When smirnite (Bi₂O₂(TeO₃)) is calculated with HSE06 hybrid DFT, the theoretical smallest direct band-gap energy Eg,dir is 3.36 eV. In experiments on it, the band gap is 3.21 eV.

We ran HSE06 hybrid DFT on scandium chromite in Pnma and found that its theoretical smallest direct band-gap energy Eg,dir is 4.34 eV.